Calculations on Sr6GaN5 (P63/mcm, No. 193) (+1% isotropic strain within the (0001) plane) with DFT (PBEsol) yield a unit-cell parameter a of 6.697 Å, a lattice parameter c of 12.85 Å, a crystallographic density Dx of 4.430 g cm⁻³, a mean NN distance of 2.353 Å, a minimum first-shell distance around Sr of 2.579 Å and a longest Sr–neighbour distance in the first coordination sphere of 2.622 Å. Experimentally, unstrained Sr6GaN5 (P63/mcm) has a = 6.667, c = 13 Å (173 K, diffraction).